Simulation summary

tetragonal Ga5Mn2Sc [I4/mmm] (ferromagnetically ordered) was studied in GGA-PBEsol, where its formation energy per atom equals -0.35 eV per atom.
Within vdW-DF-C09, trigonal F6MnNa2 [P-31m] is found to have a net spin moment of 0.33 μB/atom.
Within CHGNet 0.3.0 (machine-learned potential), tetragonal barium titanate (-1.2% uniaxial strain parallel to [110]) is found to have an average volume per atom of 13.4 A^3/atom. Experimentally, unstrained BaTiO3 (P4mm) has a volume of 12.86 Å³/atom (diffraction).
high-temperature La2O6W (under biaxial strain of -0.75% in the (001) plane) was studied in HSE, where its CBM effective mass equals 1.39 m_0.